First-principles data

TlHoW2O8 in C2/c, No. 15
functional: HSE
remark: 4f levels left out
calculated min. direct gap: 4.14 eV
calculated SOC-corrected band gap: 3.99 eV

CuPS3 in P4_2/mnm, No. 136, NM calculation
functional: r²SCAN
calculated min. direct gap: 1.52 eV
experiment: CuPS3 (P42/mnm): band gap = 2.2 eV (298 K, UV-vis diffuse reflectance)

AgInSe2 in R-3m, No. 166
functional: r2SCAN+rVV10
total magnetic moment per atom: 0.0 μB/atom

Rb3Ti8O8N4 in P-3m1, No. 164
functional: r²SCAN
enthalpy of formation: -2.5 eV atom⁻¹